Crystal	System	Theory	Result	measured
β-triniobium octabromide	+2% (0001) biaxial strain	HSEsol	theoretical min. direct gap 0.178 eV	unstrained Nb3Br8 (layer-dimerized low-temperature phase, R-3m): optical gap = 0.37 eV (single crystal, FTIR transmission spectroscopy)
antifluorite magnesium plumbide	+1.5% (001) biaxial strain, out-of-plane dimension fixed	PET-OMat-S (machine-learned potential)	lowest ω_opt(Γ) (< 0 if imaginary) 152.5 cm⁻¹	-